- In3AlGaN2As3 (space group Cm): PBE volume per atom 20.8 Å³/atom
- WMoS4 (space group P-3m1): PBE+D3(BJ) volume per atom 17.4 Å³/atom
- rock-salt ZrN (space group Fm-3m): PBE volume per atom 12.1 Å³/atom; vs experimental value: volume 11.99 Å³/atom (diffraction)
- Ba2ZnBi2 (space group Ibam), under biaxial strain of -1.5% in the (010) plane: PBEsol+D3(BJ) volume per atom 33.8 Å³/atom; vs experimental value: unstrained Ba2ZnBi2 (Ibam): volume 36.96 Å³/atom (200 K, diffraction)
- TmMn2Al10 (space group Cmcm): PBE volume per atom 15.9 Å³/atom
- MnFeCo3Ni3 (space group Pmmm): PBE (remark: doubtful) volume per atom 11.2 Å³/atom
- AlBCTe (space group P3m1): rVV10 volume per atom 15.8 Å³/atom
- Pt2SnSi (space group Pmn21): r2SCAN volume per atom 17.3 Å³/atom
- ReRu (space group P-3m1): PBEsol volume per atom 14.0 Å³/atom
- Fe2Au3Ni3 (space group Pmmm): LDA volume per atom 13.0 Å³/atom
- Ba4Ti3O10 (space group Cmce): rigid-ion Morse (force field) (remark: doubtful) volume per atom 13.9 Å³/atom
- GaB3N2As2 (space group Pmm2): rVV10 volume per atom 14.7 Å³/atom